Ge₃CdS₂Te₂ (P4/mmm, No. 123) by DFT-PBE -> density 5.531 g/cm^3, average nearest-neighbor distance 2.850 Å, lattice parameter a 4.074 Å, lattice constant c 11.75 Å, average Ge-site bond length (6 nearest neighbors) 2.885 Å
LiBiO₃ (R3c, No. 161), 12 GPa by DFT-PBEsol -> density 8.347 g/cm^3, average nearest-neighbor distance 1.945 Å, average Bi-site bond length (6 nearest neighbors) 2.093 Å
rock salt NbC by DFT-PBEsol -> density 7.915 g/cm^3, average nearest-neighbor distance 2.224 Å, lattice parameter a 4.449 Å, average Nb-site bond length (6 nearest neighbors) 2.224 Å [observed: density = 7.8 g/cm³ (fcc, pyrolytic deposit), a = 4.468 Å (powder, X-ray Rietveld refinement)]
AlCl₃ (P321, No. 150) by DFT-PBE -> density 2.491 g/cm^3, average nearest-neighbor distance 2.359 Å, lattice parameter a 6.062 Å, lattice constant c 8.380 Å, shortest interatomic distance involving Al 2.353 Å [observed: AlCl3 (hexagonal): density = 2.44 g/cm³ (298 K, fused solid)]
Li₂NbBiO₆ (R3, No. 146), ordered, space group R3, 40% unlike pairs by DFT-PBEsol -> density 5.735 g/cm^3, average nearest-neighbor distance 1.956 Å, lattice parameter a 5.365 Å, lattice constant c 28.70 Å
LaNi₂Si₂ (I4/mmm, No. 139) by DFT-PBEsol -> density 6.516 g/cm^3, average nearest-neighbor distance 2.490 Å, lattice parameter a 4.078 Å, lattice constant c 9.574 Å, average Si-site bond length (5 nearest neighbors) 2.371 Å [observed: a = 4.112, c = 9.712 Å (polycrystal, Guinier powder X-ray diffraction)]
CuCaAlAs₂ (Pmmm, No. 47) by DFT-PBE -> density 3.577 g/cm^3, average nearest-neighbor distance 2.649 Å, lattice parameter a 3.746 Å, cell length b 4.928 Å, lattice constant c 7.054 Å, average Cu-site bond length (4 nearest neighbors) 2.546 Å
spinel MnRh₂O₄, -1.2% isotropic strain within the (001) plane by DFT-PBEsol -> density 6.987 g/cm^3, average nearest-neighbor distance 2.015 Å, minimum distance from Rh to its nearest neighbors 2.038 Å, maximum first-shell bond length around rhodium 2.045 Å, out-of-plane strain ε⊥ for the (001) orientation 1.534 %